Computed values

Formula, Space group, System, Theory, Remark, Result, measured
wulfenite (PbMoO4), I41/a, -, HSE06+D3, D3 may have made this false, aggregate shear modulus 27.5 GPa; Young's modulus (isotropic average) 73.5 GPa; ν (polycrystalline) 0.335; second-order elastic constant C11 114 GPa; second-order elastic constant C12 70.5 GPa; second-order elastic constant C13 51.9 GPa, "shear modulus 24.5 GPa (wulfenite, single crystal, 298 K, isotropic average), Young's modulus 66 GPa, Poisson's ratio 0.35, C11 109.2 GPa (single crystal), C12 61.9 GPa (single crystal), C13 52.8 GPa (single crystal)"
IrAs3, Im-3, -, optB86b-vdW, -, bulk elastic modulus 135 GPa, bulk modulus 150 GPa (skutterudite)
rhombohedral Bi2Te3, R-3m, -, DFT (PBEsol), -, average volume per atom 33.6 Å³/atom, volume 33.87 Å³/atom (diffraction)
tetragonal BaC2, I4/mmm, -, rVV10, -, unit cell dimension a 4.371 Å; unit-cell parameter c 7.231 Å, "a = 4.4, c = 7.04 Å (CaC2 type)"
Ti4O7, P-1, on the r2SCAN+U structure, B3LYP, -, theoretical band gap 1.50 eV, "Ti4O7 (phase not stated): optical gap 0.25 eV (low-temperature phase, approximate, optical absorption onset)"
Ta2AlC MAX phase, -, -, "r2SCAN, Reuss's bound at 300 K", -, bulk elastic modulus 201 GPa, bulk modulus 251 GPa (MAX phase)
CdO, Fm-3m, -, LAK, -, longitudinal wave velocity vl 5.32 km/s; vT 2.68 km/s; ΘD 375 K, "Debye temperature 255 K (NaCl structure, diffraction, divalent-ion scattering factors, X-ray Debye-Waller factors)"
CeNi2Al3, P6/mmm, -, BLYP, -, average volume per atom 17.0 Å³/atom, -